{"formula": "Ba7SnW16O48", "sg": "Cm, No. 8", "xc": "r2SCAN", "V/N [A^3/atom]": 15.1}
{"formula": "PuMnGe", "sg": "Pmn21", "xc": "r2SCAN", "V/N [A^3/atom]": 20.1}
{"formula": "TlBi2", "sg": "P6/mmm, No. 191", "xc": "r2SCAN+rVV10", "V/N [A^3/atom]": 31.3}
{"formula": "Ti5TaC3", "sg": "C2/m, No. 12", "xc": "r2SCAN", "V/N [A^3/atom]": 13.3}
{"formula": "orthorhombic barium plumbate", "xc": "r2SCAN+rVV10", "V/N [A^3/atom]": 15.7, "measured": "volume = 15.44 Å³/atom (diffraction)"}
{"formula": "triclinic potassium gadolinium molybdate", "xc": "r2SCAN+U", "V/N [A^3/atom]": 14.4, "measured": "KGdMo2O8 (Pbcn): volume = 15.51 Å³/atom (293 K, diffraction)"}
{"formula": "CdBeTe2", "sg": "I-42d", "xc": "HSE06+D3", "V/N [A^3/atom]": 26.6}
{"formula": "Ba2Bi2O5", "sg": "P21/c, No. 14", "xc": "HSE06", "V/N [A^3/atom]": 19.1}
{"formula": "BaMo6Te3S3", "sg": "P-6, No. 174", "xc": "r2SCAN+rVV10", "V/N [A^3/atom]": 23.8}
{"formula": "Cr2SiO4 (chromium(II) orthosilicate)", "sg": "Fddd, No. 70", "xc": "r2SCAN", "V/N [A^3/atom]": 10.9, "measured": "volume = 10.89 Å³/atom (diffraction)"}
{"formula": "K2CuVSe4", "sg": "Fddd, No. 70", "xc": "r2SCAN", "V/N [A^3/atom]": 27.7, "measured": "volume = 27.39 Å³/atom (293 K, diffraction)"}
{"formula": "Sc6AsS3", "sg": "C2/m", "xc": "r2SCAN", "V/N [A^3/atom]": 20.5}
{"formula": "ThCCl", "sg": "C2/m, No. 12", "xc": "r2SCAN+D4", "V/N [A^3/atom]": 21.9}
{"formula": "Mn3Pd5Sn2", "sg": "R-3m, No. 166", "xc": "r2SCAN+rVV10", "V/N [A^3/atom]": 15.8}
{"formula": "CuGa5O8", "sg": "F-43m, No. 216", "xc": "r2SCAN", "V/N [A^3/atom]": 10.3}
{"formula": "ordered BeGe0.5Si0.5P2", "sg": "I-4, No. 82", "xc": "r2SCAN", "V/N [A^3/atom]": 17.1}
{"formula": "MnFe6Co5", "sg": "Cmmm, No. 65", "xc": "r2SCAN", "V/N [A^3/atom]": 11.6}
{"formula": "SrGaO(BO3)", "sg": "Pnma, No. 62", "xc": "HSE06", "V/N [A^3/atom]": 11.6, "measured": "SrGaO(BO3) (Pccn): volume = 14.18 Å³/atom (diffraction)"}
{"formula": "Lu3Ru2Cd", "sg": "P4/mmm", "xc": "r2SCAN+rVV10", "V/N [A^3/atom]": 19.9}
{"formula": "ordered LaNi2Sn1.5Ge0.5", "sg": "P-4m2, No. 115", "xc": "r2SCAN", "V/N [A^3/atom]": 19.6}
{"formula": "TcBe4Cd3Sn8P16", "sg": "I-4, No. 82", "xc": "r2SCAN", "V/N [A^3/atom]": 22.2}
{"formula": "Ba2GaTe4", "sg": "P21/c, No. 14", "xc": "r2SCAN+rVV10", "V/N [A^3/atom]": 37.1}
{"formula": "BiSb3Te6", "sg": "R-3m", "xc": "r2SCAN+D4", "V/N [A^3/atom]": 33.7}
{"formula": "ZrTa3C4", "sg": "I4/mmm", "xc": "LDA", "V/N [A^3/atom]": 11.1}
{"formula": "B2 ScZn", "sg": "Pm-3m", "xc": "r2SCAN+rVV10", "V/N [A^3/atom]": 18.3, "measured": "volume = 18.80 Å³/atom (diffraction)"}
{"formula": "Ba2SnTe3", "sg": "Pnma, No. 62", "xc": "r2SCAN+rVV10", "V/N [A^3/atom]": 39.3}
{"formula": "MnIrO4", "sg": "I41md", "xc": "r2SCAN", "V/N [A^3/atom]": 9.9}
{"formula": "La2TaN3", "sg": "C2/c", "xc": "r2SCAN", "V/N [A^3/atom]": 16.6}
{"formula": "LiCuIrO4", "sg": "Imma, No. 74", "xc": "r2SCAN", "V/N [A^3/atom]": 11.0}
{"formula": "ordered SrHg0.875Cd0.125S2", "sg": "P-1, No. 2", "xc": "HSEsol", "V/N [A^3/atom]": 26.4}
{"formula": "Ba2Cu2HfS5", "sg": "C2/m, No. 12", "xc": "r2SCANh", "V/N [A^3/atom]": 22.3}
{"formula": "Ag3Mn(IO3)6", "sg": "P-1, No. 2", "xc": "r2SCAN", "V/N [A^3/atom]": 14.9, "measured": "volume = 14.88 Å³/atom (293 K, diffraction)"}